Computed values

With r2SCAN, we obtain for BaCaZnBiAs (Cmc21, #36) a volume per atom of 30.1 Å³ per atom. With rev-vdW-DF2, we obtain for Co2N (Pnnm, #58) a volume per atom of 9.0 Å³ per atom. When it is measured, the volume is 9.52 Å³/atom (diffraction). Calculations on InAlN2 (P3m1) with OFR2 yield a volume per atom of 13.0 Å³ per atom. With r2SCAN, we obtain for Zr2RhAu (P4/mmm) a volume per atom of 18.6 Å³ per atom. Calculations on Pb3SnSeTe3 (P4/mmm, #123) (+2% equibiaxial strain in (001)) with SCAN yield a volume per atom of 33.7 Å³ per atom. Calculations on ScIn2N3 (P3m1, #156) (-2% equibiaxial strain in (0001)) with PET-MAD-S 1.6 (machine-learned potential) yield a volume per atom of 14.9 Å³ per atom. Calculations on NbVIr2 (P4/mmm, #123) with PBEsol yield a volume per atom of 14.5 Å³ per atom. With CHGNet 0.3.0+D3(BJ) (machine-learned potential), we obtain for CuSeO3 (P-1) (at 8 GPa) (remark: not the ground state) a volume per atom of 10.4 Å³ per atom. In experiments on CuSeO3 (P21/c) at ambient pressure, the volume is 13.36 Å³/atom (diffraction). Calculations on LiSr2CuSb2 (P-6m2, #187) with r2SCAN yield a volume per atom of 27.0 Å³ per atom. Calculations on Hf2NbN (Cmmm, #65) with HISS yield a volume per atom of 16.3 Å³ per atom. With HSE06, we obtain for LaNi2B2C (I4/mmm) a volume per atom of 11.5 Å³ per atom. With N12, we obtain for SrCu2Ga (R-3m, #166) a volume per atom of 20.5 Å³ per atom. As measured, SrCu2Ga (R-3m) has a volume of 20.96 Å³/atom (diffraction).